Computed values

* NiSi (I41/amd): PBEsol average volume per atom 11.0 Å³ per atom [expt.: NiSi (Pnma): volume = 12.10 Å³/atom (diffraction)]
* GeO (germanous oxide) (#225): LDA average volume per atom 12.5 Å³ per atom
* GePb2Te3 (#164): CAM-B3LYP average volume per atom 33.1 Å³ per atom
* AgCuAl (#69): r2SCAN+rVV10 average volume per atom 15.2 Å³ per atom